DFT results

compound, symmetry, method, V/N [Å^3/atom], observed
monoclinic Sn2PdMg2, C2/m, DFT (r2SCAN), 22.1, -
orthorhombic H3O5LiS, Pna21, DFT (r2SCAN), 9.9, -
tetragonal Ag12Sr, I4/mmm, DFT (r2SCAN), 19.4, -
Co2MnSn, Fm-3m, DFT (r2SCAN), 13.2, volume = 13.57 Å³/atom (diffraction)
Ca2ZrPt4Ga3, P-4m2, DFT (r2SCAN), 19.4, -
cubic SnRhNiMn, F-43m, DFT (r2SCAN), 14.7, -
orthorhombic HfMnTlS3, Cmcm, DFT (r2SCAN), 22.0, -
triclinic C12H17NO3, P-1, r²SCAN+rVV10, 7.9, -
O3-lithium iron(III) oxide, -, r²SCAN+U, 9.2, -
tetragonal PtRhYSi2, I-4m2, DFT (r2SCAN), 16.5, -
monoclinic MoKCsO4, P21/m, DFT (r2SCAN), 22.9, -
monoclinic UCrS4, P2/m, r²SCAN+rVV10, 22.5, -
monoclinic Au2LaCa2, P21/m, DFT (r2SCAN), 30.0, -
monoclinic C6H16Cl2GeP2, C2/c, r²SCAN+rVV10, 10.4, "volume = 10.77 Å³/atom (120 K, diffraction)"
orthorhombic HgAgNaBr4, Imma, r²SCAN+rVV10, 28.9, -
Sc4OsGa3, P4/mmm, DFT (r2SCAN), 18.1, -
orthorhombic MgAgLiBr4, Imma, r²SCAN+rVV10, 25.6, -
orthorhombic Cu2IrCa3, Pnma, DFT (r2SCAN), 23.9, -
hexagonal InZnGd, P63/mmc, DFT (r2SCAN), 22.9, -
La5AlSe4, I4/m, r²SCAN+rVV10, 29.1, -
trigonal Bi2AuCuEu2, P3m1, r²SCAN+rVV10, 26.3, -
monoclinic CaNa4Ge2Se6, C2, r²SCAN+rVV10, 24.8, -
monoclinic UNa2N3, C2/m, DFT (r2SCAN), 14.5, -
orthorhombic Ga2MgCa, Pnma, DFT (r2SCAN), 22.9, -